| Crystal | Symmetry | System | observed | Functional | Mean atomic volume [Å3/atom] |
|---|---|---|---|---|---|
| AlB2 | P6/mmm | +2.4% uniaxial strain along [11-20] | - | SG4 | 8.6 |
| orthorhombic perovskite ScAlO$_{3}$ | - | - | volume 9.30 Å³/atom (293 K, diffraction) | PBEsol | 9.3 |
| Cu2HgTiSe2Te2 | Fmm2 | - | - | LDA | 24.8 |
| Ga$_{7}$P$_{3}$AsSb$_{3}$ | R3m | - | - | PET-MAD-S 1.6+D3(BJ) (machine-learned potential) | 23.8 |
| CH$_{5}$NO$_{2}$ | Pc | at 4 GPa | - | r2SCAN+D3(BJ)-ATM | 7.2 |
| NiWS$_{4}$ | P2/c | - | - | HSE06 | 16.1 |
| Sc$_{3}$InGa$_{2}$N$_{6}$ | Pmmm | - | - | r²SCAN | 11.1 |
| Ti$_{2}$ZnN MAX phase | - | +2.4% uniaxial strain along [1-100] | - | PBEsol | 12.9 |
| Sn3GeSe4 | Pm | - | - | r2SCAN+rVV10 | 26.4 |
| GaAl$_{2}$P$_{2}$Sb | I$\bar{4}$m2 | - | - | vdW-DF-cx | 23.7 |
| Na$_{3}$Ag$_{2}$AuF$_{6}$ | C2/m | - | - | HSE06 | 16.0 |
| ZrTi3 | Pm-3m | - | - | PET-OMAD-S (machine-learned potential) | 18.1 |
| Lu$_{3}$YO$_{6}$ | P3m1 | - | - | r²SCAN | 12.9 |
| Ti$_{2}$AlN MAX phase | - | - | - | PBEsol | 12.9 |
| LiCN | Pnma | - | volume 17.69 Å³/atom (diffraction) | HSE06 | 17.9 |
| RbKLi$_{2}$Se$_{2}$ | P4mm | -1.5% biaxial strain in the (110) plane | - | PBEsol+D3(BJ) | 22.9 |
| TiPtS$_{4}$ | P$\bar{3}$m1 | - | - | r2SCAN+D3(BJ)-ATM | 19.4 |
| Mg$_{3}$Cd$_{3}$Se$_{2}$Te$_{4}$ | P3m1 | +1% biaxial strain in the (0001) plane | - | r²SCAN | 32.4 |
| GaAlP$_{2}$ | Pmc2$_{1}$ | - | - | LDA | 19.9 |
| Na2HgGeTeSSe2 | P1 | - | - | r²SCAN | 27.4 |
| Hf$_{2}$Mn$_{3}$Ga | R$\bar{3}$m | -0.5% biaxial strain in the (0001) plane | - | r²SCAN | 14.2 |
| Cu$_{3}$PTe$_{4}$ | P$\bar{4}$3m | - | - | HSE06 | 25.9 |
| AlNbO$_{4}$ | I$\bar{4}$m2 | started as I-4m2 | - | SCAN+rVV10 | 11.3 |
| LiLaTe$_{2}$ | R$\bar{3}$m | - | - | SevenNet-l3i5 (machine-learned potential) | 31.2 |
| Pd$_{10}$ZnHg | C2/m | - | - | PBEsol | 14.8 |
| Sn$_{2}$PbSi | P3m1 | at 4.5 GPa | - | r2SCAN+SOC | 29.8 |
| Cd$_{2}$SSe | P$\bar{4}$m2 | - | - | r2SCAN-L | 27.4 |
| CSi$_{3}$ | P$\bar{6}$m2 | - | - | HSE06 | 14.7 |
| Ca2Al2O5 | Ima2 | - | - | r²SCAN | 11.3 |
| WSTe | R3m | +1% biaxial strain in the (0001) plane | - | r2SCAN+rVV10 | 22.0 |
| TiPtS$_{2}$Se$_{2}$ | P$\bar{3}$m1 | - | - | HSE06+D3(BJ) | 18.9 |
| Bi$_{2}$Se$_{3}$ | C2/m | - | Bi2Se3 (R-3m): volume 28.38 Å³/atom (diffraction) | PET-OMat-S+D3(BJ) (machine-learned potential) | 28.4 |